Formula, Space group, System, Functional, Remark, Result, measured
InBr, "Cmcm, #63", -, r2SCAN, -, volume 32.5 Å³/atom, volume = 32.67 Å³/atom (diffraction)
InGa2Al2N5, "Cm, #8", -, PBEsol, -, arithmetic mean of the Voigt and Reuss shear moduli 96.04 GPa; Young's modulus (Voigt–Reuss–Hill average) 244.7 GPa; maximum phonon frequency at Γ (simulation cell) 737.0 cm^-1; alloy formation enthalpy from the Imm2 parent compounds Ga3Al2N5 and In3Al2N5 15.09 meV per atom; νH 0.274; estimated Vickers hardness (empirical correlation) 14.50 GPa, -
Cs2SCl6, "Fm-3m, #225", -, PET-OMAD-S (machine-learned potential), -, arithmetic mean of the Voigt and Reuss shear moduli 10.72 GPa; Young's modulus (Voigt–Reuss–Hill average) 24.92 GPa; C11 23.99 GPa; C12 6.43 GPa; C44 12.26 GPa; νH 0.162, -
H3S2, "P1, #1", at 1.5 GPa, HSE06+D3, -, unit-cell edge length a 3.931 Å; lattice constant b 5.608 Å; c-axis length 6.713 Å; density 1.598 g/cm3; mean nearest-neighbour distance 1.344 Å; d_min(S–first shell) 1.337 Å, -
YZnNiPb2, "I-4m2, #119", -, HSE06, -, lowest zone-center optical phonon frequency (negative if imaginary) -58.46 cm^-1, -
Na2ClBr, "R-3m, #166", -, DSH, -, calculated minimum direct energy gap 7.310 eV, -
CuSn5, "Cmmm, #65", -, PET-OMat-S (machine-learned potential), without LO-TO splitting, highest Γ-point phonon frequency 161 cm^-1, -
Pb2ZnI6, "P-31m, #162", on the lattice of Pb2CdI6, HSE06+D3, -, calculated minimum direct energy gap 3.140 eV, -
Li3F2Cl, "P-3m1, #164", -, PBEsol, without LO-TO splitting, highest Γ-point phonon frequency 521 cm^-1, -
Rb2PdC2, "P-3m1, #164", -, PET-MAD-S 1.6+D3(BJ) (machine-learned potential), -, volume 25.6 Å³/atom, volume = 26.30 Å³/atom (diffraction)
Mg3ZrIr4, "Im-3m, #229", -, MS-PBEl, doubtful: it includes the strain energy of another functional's geometry, heat of formation -0.47 eV atom⁻¹, -
ScCd2, P6/mmm, -, HSE06, doubtful: it includes the strain energy of another functional's geometry, heat of formation -0.25 eV atom⁻¹, -
GdCuOSe, "P4/nmm, #129", +0.75% uniaxial strain along [100], PBEsol, -, "max. atomic spin moment ms 6.830 Bohr magnetons; E(ε) − E(0) 0.416 meV per atom; uniaxial stress (+ tensile, − compressive) 1.103 GPa", -
YAg3Ge, "P4mm, #99", -, PBEsol, -, lowest zone-center optical phonon frequency (negative if imaginary) 86.03 cm^-1, -
Y2GeBr2, R-3m, -, HSE06+D3(BJ), -, calculated band-gap energy 0.53 eV, -
RuPdP, "F-43m, #216", -, HSE06, -, DOS within ~0.2 eV of EF 0.297 states/eV per atom; average vF 9.311 10⁵ m/s, -
Cs2MgH4, I4/mmm, -, r2SCAN, -, calculated band-gap energy 3.53 eV, -
AlTe, "P-3m1, #164", -, r2SCAN+D3(BJ), -, volume 31.4 Å³/atom, -
Ba4Tl3InAs4, "Cm, #8", -, r2SCAN, -, lowest zone-center optical phonon frequency (negative if imaginary) 44.01 cm^-1; one-third of the trace of the high-frequency dielectric tensor 11.70; orientationally averaged refractive index in the long-wavelength limit 3.421, -
SrScZn4, "Pmmm, #47", -, HSE06, -, elastic Debye temperature θD 271.2 K, -
YCu4Si2, "I4/mmm, #139", -, PET-OMat-S (machine-learned potential), -, arithmetic mean of the Voigt and Reuss shear moduli 38.29 GPa; Young's modulus (Voigt–Reuss–Hill average) 103.3 GPa; C11 175.2 GPa; C12 104.1 GPa; C13 62.01 GPa; C33 220.9 GPa, -
CaHN, "Pnma, #62", -, revM06, -, calculated band-gap energy 5.14 eV, -
KICl2, P63/mmc, -, SCAN+rVV10, -, calculated band-gap energy 2.19 eV, -
K3RbZnAs2, R3m, -, PBEsol0, -, calculated band-gap energy 1.89 eV, -
RbNbS3, "Cmc21, #36", -, PBEsol, -, volume 25.4 Å³/atom, -
LuF3, "P-3m1, #164", -, r2SCAN, doubtful: two programs disagree under PBEsol, maximum phonon frequency at Γ (simulation cell) 452.0 cm^-1, -
V2PdAuS4, "P-3m1, #164", -, r2SCAN, -, unit-cell edge length a 3.174 Å; c-axis length 15.02 Å; density 6.762 g/cm3; mean nearest-neighbour distance 2.314 Å, -
YPt3B, "P4mm, #99", -, PET-OMAD-S (machine-learned potential), without LO-TO splitting, highest Γ-point phonon frequency 629 cm^-1, -
ScO2, "P-1, #2", -, r2SCAN+D3(BJ), -, DOS within ~0.2 eV of EF 0.311 states/eV per atom, -
Mo, Im-3m, -, PET-OMAD-S (machine-learned potential), -, arithmetic mean of the Voigt and Reuss shear moduli 92.32 GPa; Young's modulus (Voigt–Reuss–Hill average) 247.5 GPa; C11 425.0 GPa; C12 175.3 GPa; C44 75.31 GPa; νH 0.341, "shear modulus = 123 GPa (bcc), Young's modulus = 324 GPa (bcc), C11 = 463.7 GPa (bcc, 298 K), C12 = 163 GPa (body-centered cubic, quoted earlier experiment), C44 = 110 GPa (bcc, single crystal, 298 K), Poisson's ratio = 0.305 (isotropic-solid value)"
MgZn2CdS2Se2, Pm, -, PBEsol+D3(BJ), -, volume 22.3 Å³/atom, -
Si7Ge, "P-43m, #215", -, PET-OMat-S (machine-learned potential), -, volume 20.8 Å³/atom, -